DFT results

## IrPtNiAl3 (P4mm, no. 99)
PET-OMat-S (machine-learned potential) results
second-order elastic constant C44: 99.04 GPa
Voigt-Reuss-Hill Poisson ratio ν_VRH: 0.337
longitudinal sound speed in the polycrystalline material: 5.071 km/s
aggregate shear-wave velocity VS: 2.517 km/s
Debye temperature from elastic wave velocities: 353.1 K

## zincblende beryllium selenide, +1.5% [111] uniaxial strain, lateral dimensions fixed
HSE06@PBE results
calculated smallest direct gap: 5.250 eV
experiment: unstrained BeSe (zincblende, F-43m): smallest direct gap 5.5 eV (direct gap at zone centre)

## B2 ZrRu (Pm-3m, no. 221)
WC results
density of electronic states g(E) within roughly 0.4 eV on either side of the Fermi level: 0.378 states/eV per atom

## RbI (rubidium iodide) (Fm-3m, no. 225), in the KI lattice
hybrid DFT (HSE06) results
calculated smallest direct gap: 5.123 eV
experiment: unstrained RbI (rocksalt, Fm-3m): band gap 6.1 eV

## Ga2AlP2N (Cm)
DFT (PBEsol) results
electron effective mass: 0.13 mₑ

## cubic lithium antimonide, (001)-plane biaxial strain: +0.8%
MS2 results
calculated band gap: 0.9 eV
experiment: unstrained Li3Sb (β, Fm-3m): band gap 1.25 eV

## RuCu2Al (P-3m1, no. 164)
DFT (PBEsol) results
second-order elastic constant C33: 336.1 GPa
second-order elastic constant C44: 68.86 GPa
ħω_p (directional average): 5.729 eV
ωp (basal plane): 6.144 eV
c-axis Drude plasma frequency: 4.793 eV
directionally averaged resistivity–mean free path product: 7.698 10⁻¹⁶ Ω m²

## fluorite-type germanium dioxide
DFT (PBE) results
average volume per atom: 9 Å3/atom
experiment: GeO2 (P42/mnm): volume 9.26 Å³/atom (diffraction)